Computed values

Al3Pt2 [P-3m1, trigonal] was studied in PET-OMAD-S (machine-learned potential), where its formation energy equals -0.98 eV/atom. Experimentally, Al3Pt2 (P-3m1) has a formation enthalpy of -475 kJ/mol (quoted from the de Boer and Pretorius compilations).